{"compound": "geversite (PtSb₂)", "method": "r²SCAN+rVV10", "net magnetic moment μ [μB/atom]": 0.00}
{"compound": "ZnGeN₂", "space_group": "Pna2₁", "system": "temperature: 300", "method": "Boltzmann equation in PET-MAD, on a structure that the potential relaxed and DFT didn't", "proportion of lattice thermal conductivity due to interband phonon tunnelling at room temperature (Boltzmann transport, machine-learned interatomic potential) [%]": 0.40, "relative weight of the four-phonon channel in the scattering of phonons that carry heat, from MLIP-based Boltzmann transport at room temperature [%]": 4.0, "thermal-conductivity-weighted median phonon mean free path at room temperature from the BTE with a machine-learning interatomic potential [nm]": 436.5, "κ_L along a at room temperature (MLIP, BTE) [W m⁻¹ K⁻¹]": 66.85, "κ_ph,b (300 K, MLIP + BTE) [W m⁻¹ K⁻¹]": 62.64, "phonon thermal conductivity along the c axis at room temperature from the BTE with an ML potential [W m⁻¹ K⁻¹]": 70.08}
{"compound": "Li2ScAg11B4", "space_group": "P-3m1", "system": "spin-orbit: if heavy", "method": "phonons alone in r²SCAN, at 300 K", "ρ_ph(300 K) from r2SCAN with any SOC correction [micro-ohm cm]": 5.24, "r2SCAN electron mean free path at room temperature, including any spin-orbit correction [nm]": 24.9}
{"compound": "Fe2Mo3O8", "space_group": "P63mc", "method": "r²SCANh", "atomic volume [Å³ per atom]": 11.0, "lab value": "volume = 11.16 Å³/atom (diffraction)"}
{"compound": "ReB", "space_group": "P63/mmc", "method": "r2SCAN", "atomic volume [Å³ per atom]": 10.6}
{"compound": "Lu₃HfN₄", "space_group": "Pm3̄m", "method": "r2SCAN", "E_f [eV atom⁻¹]": -2.04}
{"compound": "BaCu₂O₄", "space_group": "C2/m", "method": "r²SCAN+U", "compression modulus [GPa]": 60}
{"compound": "ordered SrMg₂In₀.₅GaAl₀.₅N₄", "space_group": "P2/m", "method": "r²SCAN with the gap of HSE06, with independent particles", "k (film, λ = 193 nm)": 1.15, "index of refraction of the film at 193 nm": 2.27}